Calculated properties

Calculations on CoAuAg₂ (R3m, rhombohedral) (with the lattice vectors of PtAuAg₂) with r²SCAN (remark: without LO-TO splitting) yield a highest zone-center phonon of 191 cm-1.
Calculations on CsAuSe2O8 (P-1) with r2SCAN+D3(BJ)-ATM yield a calculated band gap of 2.37 eV.
With HSE, we obtain for MgMn₂O₃ (Immm, orthorhombic) (remark: not the ground state) a formation energy of -2.15 eV/atom.
Calculations on SrCaAuAs (F-43m) with GGA-PBEsol yield a Poisson's ratio (Hill average) of 0.268, a longitudinal speed of sound in a polycrystal of 3.678 km/s, a transverse speed of sound in a polycrystal of 2.072 km/s and an elastic Debye temperature of 235.8 K.
With HSE, we obtain for CuAgB2S2Se2 (C2) (-0.8% biaxial strain in the (010) plane) a calculated smallest direct gap of 2.872 eV.
Calculations on In₃BAsSb₃ (R3m, rhombohedral) with PET-OMat-S (machine-learned potential) yield a volume of 30.1 Å³/atom.
Calculations on BaPb3S4 (Cmmm) with HSE yield a calculated smallest direct gap of 1.364 eV.
With GGA-PBEsol, we obtain for Hf5Pd (P4/mmm) a lowest optical phonon at the zone centre (negative if imaginary) of 54.30 cm⁻¹.
With HSE, we obtain for Pb₄Se₂STe (Cm, monoclinic) a volume of 29.9 Å³/atom.
With TM, we obtain for BaSbAsO₆ (P312, trigonal) an electron effective mass of 0.42 m_e.
With MEAM (force field), we obtain for rocksalt TiC (Fm-3m, cubic) (+1.5% [001] uniaxial strain) (remark: without LO-TO splitting) a highest zone-center phonon of 709 cm-1.
With r²SCAN, we obtain for CsSrIrH₆ (F-43m, cubic) a volume of 15.2 Å³/atom.
With PET-OMAD-S+D3(BJ) (machine-learned potential), we obtain for Bi₃SbSe₆ (R3m, rhombohedral) (remark: without LO-TO splitting) a highest zone-center phonon of 204 cm-1.
Calculations on half-Heusler LiAlSi with GGA-PBEsol yield a lowest optical phonon at the zone centre (negative if imaginary) of 348.1 cm⁻¹.
With r²SCAN, we obtain for CdMg₃Se₄ (Pmm2, orthorhombic) a static dielectric constant of 7.4.
With r2SCAN+D3(BJ), we obtain for La₃YO₈ (Cm, monoclinic) (with the lattice vectors of YLu₃O₈) a calculated band gap of 3.85 eV.
With MACE-MPA-0 (machine-learned potential), we obtain for rhombohedral KNbO₃ a formation energy of -2.60 eV/atom. Experiment gives KNbO3 (orthorhombic perovskite, Amm2) a formation enthalpy of -1336 kJ/mol, or -2.769 eV/atom (powder, 298 K, oxide melt solution calorimetry with thermochemical cycle).
With PET-OMat-S (machine-learned potential), we obtain for In₂TeSeH₂ (P-6m2, hexagonal) an elastic constant C44 of 9.02 GPa, a Poisson's ratio (Hill average) of 0.395, a longitudinal speed of sound in a polycrystal of 2.919 km/s, a transverse speed of sound in a polycrystal of 1.217 km/s and an elastic Debye temperature of 153.6 K.
Calculations on ZrV₂S₄Se₂ (P-3m1, trigonal) (ε_biax = -0.75% in the (0001) plane) with r2SCAN+rVV10 yield a lowest optical phonon at the zone centre (negative if imaginary) of 27.61 cm⁻¹.
With r²SCAN, we obtain for RhNbO₄ (I4₁md, tetragonal) a formation energy of -2.07 eV/atom.
Calculations on Na₃RbAg₂Bi₂ (Pm, monoclinic) with PET-OMat-S+D3(BJ) (machine-learned potential) yield a volume of 29.4 Å³/atom.
Calculations on ScBi₃Se₄Te₂ (Cm, monoclinic) with r2SCAN+D3(BJ) yield a density of 6.878 g/cm³, a mean distance to the nearest neighbour of 2.826 Å, a lattice constant a of 20.01 Å, a lattice constant b of 4.127 Å, a lattice constant c of 7.313 Å and a β of the conventional cell of 96.27 °.
With HSE, we obtain for PdIn₂ (I4/mcm, tetragonal) (biaxially strained by +1.6% in the (100) plane, cell otherwise fixed) (remark: doubtful) a density of states within about 0.2 eV of the Fermi level of 0.328 states/eV per atom.
With SevenNet-0 (machine-learned potential), we obtain for NaLiAu2F8 (C2/m) (+3.6% biaxial strain in the (001) plane) a lowest optical phonon at the zone centre (negative if imaginary) of -110.9 cm⁻¹.